mBJ gives tetragonal PbTiO3 (P4mm) (-1% (110) biaxial strain) (remark: doubtful) a conduction-band effective mass of 1.07 m_0.
DFT (PBEsol) gives half-Heusler ZrCoBi (uniaxial strain ε = -0.5% along [001]) (remark: without LO-TO splitting) a highest Γ-point phonon frequency of 225 1/cm.
PET-MAD-S 1.6 (machine-learned potential) predicts that InAlSb2 (P-4m2) (uniaxial strain ε = -1% along [100]) has an E_strained − E_unstrained of 0.627 meV/atom and a uniaxial stress (+ tensile, − compressive) of -0.621 GPa.
DFT (PBE) gives PtMnSi (F-43m) a crystallographic density D_x of 9.429 g/cm3, an average distance from each atom to its closest neighbor of 2.515 angstrom, a cell length a of 5.808 angstrom and a ⟨d⟩ from the Pt site to its 8 NNs of 2.515 angstrom.
DFT (PBEsol) predicts that Ba3ZrTi2O9 (Pmm2) (uniaxial strain ε = +1% along [001]) has an E_strained − E_unstrained of 0.526 meV/atom and a uniaxial stress (+ tensile, − compressive) of 1.487 GPa.
DFT (PBEsol) gives FeB-type TiSi (Pnma) (+2.4% uniaxial strain along [001], other dimensions held) an average distance from each atom to its closest neighbor of 2.486 angstrom, a min. Ti–1NN distance of 2.566 angstrom and a largest Ti–ligand distance in the first coordination shell of 2.769 angstrom.
DFT (PBE) predicts that Mg2PCl (P3m1) has a static ε_r of 14.3.
SevenNet-0 (machine-learned potential) gives Si2GeSn (P3m1) (+1% (0001) biaxial strain) a softest optical mode frequency at q = 0 (negative if unstable) of 68.35 1/cm.
DFT (PBEsol) predicts that Pb7Bi4Se13 (C2/m) has a reciprocal of the direction-averaged inverse hole effective mass of 1.139 m_0.
DFT (PBE) gives TaSiCSn (Pmm2) an electronic density of states near the Fermi level (within about 0.2 eV) of 0.580 states/eV per atom.
Experimentally, Si3N4 (amorphous) has an electron mass of 0.5 m_e (film, approximate value). DFT (r2SCAN) predicts that cubic Si3N4 has a conduction-band effective mass of 0.38 m_0.
When YSb (Fm-3m) at ambient pressure is measured, the volume is 29.28 Å³/atom (diffraction). LAK gives rock-salt YSb (at a pressure of 4 GPa) an atomic volume of 29.3 A^3/atom.